- LiIr (space group R3m): phonons alone in r2SCAN, at 300 K electronic mean free path ℓ at T = 300 K calculated with r²SCAN 8.6 nm
- Pb2ZrTiO6 (space group I4mm): DD-r2SCANH with spin-orbit coupling calculated energy gap 3.58 eV
- CaNi2Ge2 (space group I4/mmm): r²SCAN hyperbolic window width ΔE 0.00 eV, perceptual lightness L* 68, smallest principal plasma frequency ħω_p 5.30 eV
- Na6BaCl8 (space group Fm-3m): r2SCAN+rVV10 heat of formation -2.23 eV per atom
- Na2Zr3H4O5 (space group R3m): r2SCAN+rVV10 V/N 12.0 Å³ per atom
- Li2BAsO4 (space group Cc), gap: HSE06, wavelength: 589, thickness: 500: r2SCAN with independent particles and HSE06's gap, where absorption reaches 1 per μm (remark: by direct transitions alone, 0.13 eV above the indirect gap) E(α = 1 μm⁻¹) 5.79 eV
- Na5PbSb (space group P4/mmm): r²SCAN heat of formation -0.30 eV per atom
- TlCaCl3 (space group Pnma): r2SCAN+rVV10, at 0 K, by one route P_s 0.0 μC cm⁻²
- Li2NiGe2 (space group I41/amd): r²SCAN V/N 14.2 Å³ per atom
- H2Si2O (space group Pmmn): r2SCAN+rVV10 calculated energy gap 0.69 eV; vs lab value: H2Si2O (as-prepared planar siloxene): optical gap = 2.6 eV (approximate, as prepared, absorption taken as 1 minus reflection, diffuse reflectance)
- TlSbTe2 (space group P63/mmc): r²SCAN V/N 34.8 Å³ per atom; vs lab value: TlSbTe2 (R-3m): volume = 32.93 Å³/atom (diffraction)
- MoBeB (space group P63/mmc): r²SCAN r2SCAN resistivity of a square wire of width 8 nm at 300 K 16.6 uOhm cm
- YRhH3 (space group Pm-3m): PBE heat of formation -0.56 eV per atom
- WMoS4 (space group P-6m2): r2SCAN+D4 with independent particles and r2SCAN+D4's gap, where absorption reaches 1 per μm (remark: by direct transitions alone, 0.56 eV above the indirect gap) E(α = 1 μm⁻¹) 1.79 eV
- TlSrBiCl6 (space group P3): r2SCAN+rVV10 heat of formation -1.80 eV per atom
- Zr5Tl3Sb (space group P63/mcm): a learned potential, Reuss's bound at 300 K, on a structure that the potential relaxed and DFT didn't MLIP-predicted bulk modulus (Reuss average) at 300 K 99.7 GPa
- Ti4AlPN2 (space group P-6m2): r²SCAN resistivity ρ at 300 K 24.9 uOhm cm
- Y3TcRu2 (space group P-3m1): r²SCAN ρ 7.93 g/cc, energy relative to competing phases 220 meV/atom, E_coh 5.28 eV per atom, DOS(E_F) 1.13 per eV per atom
- SrCdSbH (space group P3m1): r²SCAN high-frequency dielectric constant ε_∞ (r2SCAN) 9.71
- Cs2SrHgSb2 (space group Pmc21): r2SCAN+rVV10 energy relative to competing phases 35 meV/atom
- TiOF2 (space group Pm): r²SCAN net magnetization 0.00 Bohr magnetons per atom
- BaSn4Te5 (space group I4/m), temperature: 300: self-consistent phonons (a learned potential corrected by PBEsol, on DFT's structure as the potential relaxed it when warm) lowest static phonon frequency in the supercell at 300 K from SCPH with a PBEsol-corrected machine-learning potential 18 cm⁻¹, static frequency ω of the lowest-lying unit-cell-doubling phonon at T = 300 K by SCPH on a PBEsol-corrected potential 20 cm⁻¹, static frequency of the lowest zone-centre optic mode at 300 K from SCPH using a potential corrected to PBEsol 26 cm⁻¹, static-limit frequency of the lowest optical phonon at Γ, if it is IR-active, at 300 K from SCPH with a PBEsol-corrected interatomic potential 26 cm⁻¹, anharmonicity measure σ^A at 300 K (SCPH, structure relaxed with a PBEsol-corrected MLIP) 0.40, V_atom (300 K, SCPH, PBEsol-corrected machine-learned force field) 34.04 Å³ per atom
- Na2Zn2AsP (space group P-6m2): r2SCAN+rVV10 with independent particles and HSE06's gap IPA optical dielectric constant 8.38, spread in the absorption edge across light polarizations 1.19 eV, theoretical maximum solar cell efficiency for a film 500 nm thick 27.3 %, absorption coefficient at 589 nm 3.72 per μm
- ScNiGa5 (space group P4/mmm): PBEsol with the coupling to phonons γ 8.27 mJ/(mol K²)
- Li2Sr3Hf8N12 (space group R-3m), wavelength: 633, thickness: 10: r2SCAN, for the best-conducting or the mean polarisation first plasmon energy E_p (best-conducting or mean polarisation) 1.93 eV
- ScAl2Si2 (space group P-3m1): PBEsol electrical resistivity of a square nanowire 8 nm wide at 300 K 19.6 uOhm cm
- Sc2OCl2 (space group P-3m1): r2SCAN+rVV10 V/N 17.0 Å³ per atom
- cubic CsSnBr3, element: Cs: r2SCAN+rVV10, harmonic min. optical phonon freq. at Γ (DFT-r2SCAN, neg. if imag.) 28 cm⁻¹, max. phonon frequency at q = 0 (r2SCAN, without NAC) 58 cm⁻¹, lowest cell-doubling phonon frequency (r2SCAN, negative if imaginary) -23 cm⁻¹, largest imaginary phonon frequency (r2SCAN, given as negative, 0 if none) -23 cm⁻¹, highest phonon frequency calculated with r2SCAN 175 cm⁻¹, frequency of the octahedral tilting phonon from r2SCAN (imaginary values given as negative) -23 cm⁻¹
- PdIn2Te3 (space group P-3m1): r²SCAN V/N 26.9 Å³ per atom
- CsLu2F7 (space group Cmmm): r²SCAN ρ 6.07 g/cc, energy relative to competing phases -2 meV/atom, E_coh 5.69 eV per atom
- Na2Sr2PbO5 (space group C2): r²SCAN V/N 15.1 Å³ per atom
- Ce2RuCN2 (space group Immm): r²SCAN resistivity ρ at 300 K 23.2 uOhm cm